{"compound": "Ag7Cu2", "space_group": "I4/mmm, no. 139", "method": "DFT (LDA)", "remark": "doubtful: it includes the strain energy of another functional's geometry", "formation energy [eV/atom]": 0.08}
{"compound": "MnFe3Ni3", "space_group": "R3m, no. 160", "method": "SevenNet-0 (machine-learned potential)", "remark": "without LO-TO splitting", "ω_max(Γ) [cm⁻¹]": 342}
{"compound": "In6Al2O", "space_group": "Fm-3m, no. 225", "method": "DFT-HSE06", "calculated band gap Eg [eV]": 0.00}
{"compound": "LaIrPd", "space_group": "Imma, no. 74", "method": "DFT (LDA)", "D(E) averaged from about 0.2 eV below to about 0.2 eV above EF [states/eV per atom]": 0.672}
{"compound": "Pt2Al3", "space_group": "P-3m1", "method": "DFT-HSE06", "remark": "doubtful: it includes the strain energy of another functional's geometry", "formation energy [eV/atom]": -1.17, "experiment": "formation enthalpy = -475 kJ/mol, or -0.9846 eV/atom (quoted from the de Boer and Pretorius compilations)"}
{"compound": "hexagonal HgO", "method": "rev-vdW-DF2", "directional harmonic mean hole mass ⟨1/mh*⟩⁻¹ [m_e]": 1.658}
{"compound": "MgCdSTe", "space_group": "R3m, no. 160", "method": "SCAN", "directional harmonic mean hole mass ⟨1/mh*⟩⁻¹ [m_e]": 0.335}
{"compound": "TiCo3Ni5", "space_group": "Imm2", "method": "SevenNet-l3i5 (machine-learned potential)", "formation energy [eV/atom]": -0.16}
{"compound": "BaCrPO6", "space_group": "P312, no. 149", "method": "DFT-r2SCAN", "formation energy [eV/atom]": -2.37}
{"compound": "Nb4V4Ru4Al3Ga", "space_group": "P-43m", "method": "MS-PBEl", "remark": "doubtful: it includes the strain energy of another functional's geometry", "formation energy [eV/atom]": -0.48}
{"compound": "SiO2", "space_group": "C2/m, no. 12", "method": "DFT-r2SCAN", "formation energy [eV/atom]": -3.00, "experiment": "SiO2 (P3121): formation enthalpy = -910.9 kJ/mol (298 K, Kubaschewski thermochemical tables)"}
{"compound": "ZrCo5Al2", "space_group": "R-3m, no. 166", "system": "cell parameters taken from VCo5Al2", "method": "r2SCAN+rVV10", "remark": "doubtful", "net spin moment [μB/atom]": 0.77}
{"compound": "CaGdIrPt", "space_group": "Amm2, no. 38", "method": "DFT-PBEsol", "formation energy [eV/atom]": -0.69}
{"compound": "CoCuAuNi2", "space_group": "P4mm, no. 99", "system": "+0.8% biaxial strain parallel to (001)", "method": "DFT-PBEsol", "unit cell dimension a [Å]": 2.670, "unit-cell edge length c [Å]": 16.83, "density [g/cc]": 12.09, "mean NN distance [Å]": 2.486, "shortest bond length from Au to its first coordination sphere [Å]": 2.666, "longest Au–neighbour distance in the first coordination sphere [Å]": 2.710}
{"compound": "Ca2TiSnPN3", "space_group": "Pm, no. 6", "system": "-1.2% biaxial strain parallel to (001)", "method": "DFT-HSE06", "calculated smallest valence-to-conduction band gap at the same k-point [eV]": 0.873, "E_strained − E_unstrained [meV atom⁻¹]": 3.184, "average of the two in-plane principal stresses (tension taken as positive) [GPa]": -2.741}
{"compound": "SnO", "space_group": "I4/m, no. 87", "method": "DFT-HSE06", "calculated smallest valence-to-conduction band gap at the same k-point [eV]": 1.784, "experiment": "SnO (P4/nmm): smallest direct gap = 2.5 eV"}
{"compound": "Ag8In3Sn", "space_group": "R3m, no. 160", "method": "SG4", "formation energy [eV/atom]": 0.00}
{"compound": "TiTa3Co8", "space_group": "P3m1, no. 156", "method": "DFT-PBEsol", "net spin moment [μB/atom]": 0.18}
{"compound": "monoclinic benzene (C6H6)", "system": "at a pressure of 3 GPa", "method": "r2SCAN+rVV10", "remark": "doubtful", "directional harmonic mean hole mass ⟨1/mh*⟩⁻¹ [m_e]": 1.963}
{"compound": "LaCuGa3", "space_group": "I4mm, no. 107", "system": "uniaxially strained by +2% along [110]", "method": "DFT-PBEsol", "remark": "doubtful", "applied uniaxial stress (σ > 0 for tension) [GPa]": 2.452}
{"compound": "HfMgTi2As2", "space_group": "I4mm, no. 107", "method": "DFT-r2SCAN", "density [g/cc]": 7.033, "mean NN distance [Å]": 2.705, "unit cell dimension a [Å]": 3.881, "unit-cell edge length c [Å]": 14.05, "mean bond length between the As site and its 9 nearest neighbours [Å]": 2.747}
{"compound": "MgCd3Se4", "space_group": "C2/m, no. 12", "system": "uniaxially strained by +3% along [100]", "method": "DFT-HSE06", "calculated smallest valence-to-conduction band gap at the same k-point [eV]": 0.840, "E_strained − E_unstrained [meV atom⁻¹]": 5.126, "applied uniaxial stress (σ > 0 for tension) [GPa]": 2.581}
{"compound": "HgPb2SnTe4", "space_group": "P2/m, no. 10", "method": "HISS", "calculated band gap Eg [eV]": 0.00}
{"compound": "Nb2MoIr", "space_group": "Fm-3m, no. 225", "method": "SOGGA11", "cell volume per atom [Å³/atom]": 16.2}
{"compound": "Ni2ZrTi", "space_group": "C2/m, no. 12", "system": "at a pressure of 2.5 GPa", "method": "DFT (LDA)", "calculated band gap Eg [eV]": 0.00}
{"compound": "PtCo5Al6", "space_group": "Cmmm, no. 65", "system": "at a pressure of 8 GPa", "method": "SOGGA", "D(E) averaged from about 0.4 eV below to about 0.4 eV above EF [states/eV per atom]": 0.499, "degree of spin polarisation around EF [%]": 18.38, "highest spin moment of any atom [μB]": 0.277}
{"compound": "Pt2Mo-type VNi2", "space_group": "Immm", "system": "+1.5% shear strain between [010] and [100]", "method": "DFT-r2SCAN", "D(E) averaged from about 0.2 eV below to about 0.2 eV above EF [states/eV per atom]": 0.819, "⟨vF⟩ [10⁵ m/s]": 3.620, "E_strained − E_unstrained [meV atom⁻¹]": 1.123, "shearing stress [GPa]": 2.159}
{"compound": "Mg2SnO4", "space_group": "C2/m, no. 12", "system": "uniaxially strained by -0.75% along [100]", "method": "DFT-r2SCAN", "remark": "doubtful", "directional harmonic mean hole mass ⟨1/mh*⟩⁻¹ [m_e]": 2.740}
{"compound": "La8Cu2Ag", "space_group": "C2/m, no. 12", "system": "-0.8% biaxial strain parallel to (010)", "method": "DFT-r2SCAN", "D(E) averaged from about 0.4 eV below to about 0.4 eV above EF [states/eV per atom]": 1.000, "E_strained − E_unstrained [meV atom⁻¹]": 0.844, "average of the two in-plane principal stresses (tension taken as positive) [GPa]": -0.489}
{"compound": "CoCu6Al7", "space_group": "P2/m, no. 10", "system": "-1.5% biaxial strain parallel to (001)", "method": "DFT-r2SCAN", "cell volume per atom [Å³/atom]": 12.5}
{"compound": "N-Nb2O5", "space_group": "C2/m", "method": "HISS", "calculated band gap Eg [eV]": 3.80, "experiment": "Nb2O5 (phase not stated): band gap = 3.4 eV (n-type)"}
{"compound": "Au2Cu2O3", "space_group": "I41/amd, no. 141", "method": "PBEsol+DMFT", "largest long-lived d-shell local moment in the paramagnetic state [μB]": 0.850, "largest instantaneous d-shell moment m_inst [μB]": 0.946}